Calculated properties

r2SCAN+D3(BJ)-ATM gives MgCdZn₂Se₃S (space group Cm) a hole effective mass (harmonic mean over directions) of 0.412 m₀ and a mixing enthalpy with respect to I4̄2m MgCdZn₂Se₄ and I4̄2m MgCdZn₂S₄ of 3.658 meV atom⁻¹.
DFT (r2SCAN) predicts that Zn4S3Se (space group Amm2) (remark: without LO-TO splitting) has a highest phonon wavenumber at q = 0 (without LO–TO splitting) of 324 cm⁻¹.
revTPSS predicts that Cu3Zn (space group Pmm2) (remark: doubtful: it includes the strain energy of another functional's geometry) has an enthalpy of formation of -0.06 eV atom⁻¹. In experiments on Cu3Zn (phase not stated), the formation enthalpy is -30.1 kJ/mol (298 K).
DFT (PBEsol) predicts that Cu₂GaBTe₄ (space group I4̄) (-0.5% [100] uniaxial strain) (remark: without LO-TO splitting) has a highest phonon wavenumber at q = 0 (without LO–TO splitting) of 493 cm⁻¹.
mBEEF gives Nd₂Ni₂GeSi (space group P6̄m2) (remark: doubtful: it includes the strain energy of another functional's geometry) an enthalpy of formation of -0.53 eV atom⁻¹.
DFT (PBEsol) predicts that Sc2CF2 MXene (space group P-3m1) (on the lattice of In2CF2) has a lowest zone-center optical phonon frequency (negative if imaginary) of 144.8 cm⁻¹.
MS-PBEl predicts that AgBSe2 (space group I-42d) (remark: doubtful) has a hole effective mass (harmonic mean over directions) of 0.656 m₀.
HSE06+D3(BJ) predicts that Hf₃SSe₄Te (space group P3m1) (+0.5% [112̄0] uniaxial strain) has an electronic density of states near the Fermi level (within about 0.2 eV) of 0.114 states/eV per atom, an E_strain of 0.221 meV atom⁻¹ and a σ (uniaxial, tension positive) of 0.586 GPa.
hybrid DFT (HSE06) predicts that NaAgF₂ (space group C2/m) has a calculated bandgap energy of 3.60 eV.
DFT (PBEsol) gives Mg3ZrTi2N6 (space group C2/m) a calculated bandgap energy of 0.51 eV.
hybrid DFT (HSE06) gives Ba₂LaSbO₆ (space group C2/m) (constrained to the Ba₂LaBiO₆ lattice) a calculated Eg^dir of 5.370 eV.
hybrid DFT (HSE06) predicts that InAl₅N₆ (space group P3m1) has a calculated bandgap energy of 2.71 eV.
DFT (PBEsol) predicts that ZnHfN₂ (space group I4̄2d) has an enthalpy of formation of -1.00 eV atom⁻¹.
DFT (r2SCAN) predicts that Zn2SSe (space group R3m) (-1% biaxial strain in the (0001) plane) has an E_strain of 2.145 meV atom⁻¹ and an average in-plane normal stress (+ tensile, − compressive) of -1.536 GPa.
DFT (r2SCAN) gives Sn₂Cd₄SeTe₅ (space group P3m1) (constrained to the Sn₂Ge₄SeTe₅ lattice) (remark: without LO-TO splitting) a highest phonon wavenumber at q = 0 (without LO–TO splitting) of 141 cm⁻¹.
DFT (PBEsol) gives cadmium metasilicate (space group Ibam) a volume of 13.4 A^3/atom. When CdSiO3 (P21/c) is measured, the volume is 12.62 Å³/atom (293 K, diffraction).